formula  space group  measured  functional  mean atomic volume [Å^3/atom]
osarsite (OsAsS)  -  -  r2SCAN meta-GGA  16.4
magnesium rhodium oxide (MgRh2O4)  P2/m, monoclinic  MgRh2O4 (Fd-3m): volume 11.08 Å³/atom (diffraction)  r2SCAN meta-GGA  10.8